Computed values

Crystal	Space group	System	Method	Result	lab value
Cd2SSe	#156	biaxial ε_∥ = -3%, (0001) plane	Stillinger-Weber (force field)	strain energy per atom 19.44 meV/atom; half-trace of the in-plane stress tensor (compression negative) -4.093 GPa	-
RbCd3CoF9	Cc	-	DFT (r2SCAN)	net magnetization 0.21 μ_B/atom	-
tetragonal silicon disulfide	#122	-1.5% [100] uniaxial strain	DFT (PBEsol)	volume 21.5 A^3/atom	unstrained SiS2 (I-42d): volume 21.34 Å³/atom (diffraction)
HfSnTe4	#164	-	optB88-vdW	volume 33.4 A^3/atom	-